{"compound": "HfSn3S8", "space_group": "P-3m1", "method": "r2SCAN+D3(BJ)", "theoretical density [g cm⁻³]": 4.763, "average nearest-neighbor distance [Å]": 2.562, "cell length a [Å]": 7.317, "c-axis length [Å]": 5.948, "average distance d_avg from Hf to the 6 nearest atoms [Å]": 2.563, "average distance d_avg from Sn to the 6 nearest atoms [Å]": 2.569}
{"compound": "hexagonal MoTe2", "method": "rev-vdW-DF2", "remark": "without LO-TO splitting", "ω_max(Γ) [cm-1]": 284, "measured": "highest zone-centre phonon 290 cm⁻¹ (micro-Raman)"}
{"compound": "ScPtZn", "space_group": "P-62m", "method": "BEEF-vdW", "heat of formation [eV atom⁻¹]": -0.87}
{"compound": "ordered Hf0.5Zr0.5N", "space_group": "P63/mmc", "method": "r2SCAN meta-GGA", "computed electronic band gap [eV]": 0.00}
{"compound": "Ba3NiO4", "space_group": "I4/mmm", "method": "GAM", "remark": "doubtful", "harmonic mean of the directional hole effective masses [m_e]": 3.509}
{"compound": "L12 TiPd3", "space_group": "Pm-3m", "system": "+1.5% [111] uniaxial strain", "method": "MEAM (force field)", "strain energy [meV/atom]": 2.014, "uniaxial stress (+ tensile, − compressive) [GPa]": 2.877}
{"compound": "CaCdSn2O6", "space_group": "Imm2", "method": "r2SCAN meta-GGA", "remark": "doubtful", "harmonic mean of the directional hole effective masses [m_e]": 1.982}
{"compound": "BeGaAlSe4", "space_group": "I-4", "method": "WC", "heat of formation [eV atom⁻¹]": -0.74}
{"compound": "MgGa", "space_group": "P-6m2", "method": "DFT (PBEsol)", "product of resistivity and electron mean free path in the ab plane [10⁻¹⁶ Ω m²]": 7.177, "ρλ along the c-axis [10⁻¹⁶ Ω m²]": 8.049}
{"compound": "ordered BaSn0.5Ge0.5O3", "space_group": "P21", "method": "r2SCAN+D3(BJ)-ATM", "remark": "doubtful: it includes the strain energy of another functional's geometry", "heat of formation [eV atom⁻¹]": -2.40}
{"compound": "BaPtSeO6", "space_group": "P312", "system": "using the BaPtTeO6 cell parameters", "method": "r2SCAN meta-GGA", "remark": "without LO-TO splitting", "ω_max(Γ) [cm-1]": 671}
{"compound": "KBiW2O8", "space_group": "I-4", "method": "r2SCAN meta-GGA", "heat of formation [eV atom⁻¹]": -2.15}
{"compound": "BaMg2Cu2", "space_group": "Fmmm", "method": "DFT (PBEsol)", "electronic DOS in a window of about ±0.4 eV centered on the Fermi energy [states/eV per atom]": 0.562}
{"compound": "Al3PSb2", "space_group": "P3m1", "method": "HSE06 hybrid DFT", "computed smallest valence-to-conduction band gap at the same k-point [eV]": 0.916}
{"compound": "MgZn3STe3", "space_group": "Pm", "method": "rMGGAC", "harmonic mean of the directional hole effective masses [m_e]": 0.365}
{"compound": "ordered Sn0.5Ge0.5O2", "space_group": "I41md", "method": "RPA@r2SCAN", "ΔE_mix vs. P42/mnm GeO2 and P42/mnm SnO2 [meV/atom]": 50.07}
{"compound": "K3LuBr6", "space_group": "C2/m", "system": "on the lattice of K3LaBr6", "method": "DFT (PBEsol)", "remark": "without LO-TO splitting", "ω_max(Γ) [cm-1]": 157}
{"compound": "MgNbVO2F8", "space_group": "Cm", "method": "HSE06+D3(BJ)", "V/N [Å³/atom]": 14.8}
{"compound": "AgPtPd2", "space_group": "P4/mmm", "method": "r2SCAN meta-GGA", "resistivity ρ at 300 K [micro-ohm cm]": 7.3}
{"compound": "Sn3As2S6", "space_group": "P-3", "method": "HSE06 hybrid DFT", "V/N [Å³/atom]": 25.8}
{"compound": "ordered Cu2ZrSe1.5S1.5", "space_group": "Cm", "method": "PBEsol0+SOC", "computed smallest valence-to-conduction band gap at the same k-point [eV]": 2.023}
{"compound": "LiTaRuGe", "space_group": "F-43m", "method": "r2SCAN meta-GGA", "harmonic mean of the directional hole effective masses [m_e]": 0.580}
{"compound": "SrCaHgF6", "space_group": "Imm2", "method": "r2SCAN+D3(BJ)-ATM", "remark": "doubtful", "harmonic mean of the directional hole effective masses [m_e]": 3.503}
{"compound": "Ga3AlP2As2", "space_group": "P3m1", "method": "WC", "computed smallest valence-to-conduction band gap at the same k-point [eV]": 0.989}
{"compound": "Y2N", "space_group": "I41/amd", "method": "DFT (PBEsol)", "V/N [Å³/atom]": 20.0}
{"compound": "TaNiRhZn", "space_group": "I-4m2", "method": "DFT (PBEsol)", "remark": "without LO-TO splitting", "ω_max(Γ) [cm-1]": 224}
{"compound": "TiSiO4", "space_group": "I-4", "system": "-1% biaxial strain parallel to (001)", "method": "DFT (PBEsol)", "remark": "without LO-TO splitting", "ω_max(Γ) [cm-1]": 1078}
{"compound": "ordered In0.375Ga0.625P0.25As0.75", "space_group": "R3m", "system": "-0.8% biaxial strain parallel to (0001)", "method": "MACE-MPA-0+D3(BJ) (machine-learned potential)", "strain energy [meV/atom]": 1.292, "mean in-plane stress σ∥ (positive = tensile) [GPa]": -1.080}
{"compound": "ordered BiSI0.25Cl0.75", "space_group": "P3m1", "method": "rVV10", "elastic constant C44 [GPa]": 8.47, "highest zone-center phonon frequency of the computed cell [cm-1]": 247.9, "ΔE_mix vs. P3m1 BiSCl and P3m1 BiSI [meV/atom]": 6.225, "ν (Hill average)": 0.284}
{"compound": "LiYSe2", "space_group": "I41/amd", "method": "HSE06 hybrid DFT", "computed smallest valence-to-conduction band gap at the same k-point [eV]": 2.394}
{"compound": "MgHgTe2", "space_group": "P3m1", "method": "PET-MAD-S 1.6 (machine-learned potential)", "V/N [Å³/atom]": 34.7}
{"compound": "BaPbBiTaO6", "space_group": "Cm", "method": "evGW0@PBEsol", "computed electronic band gap [eV]": 2.81}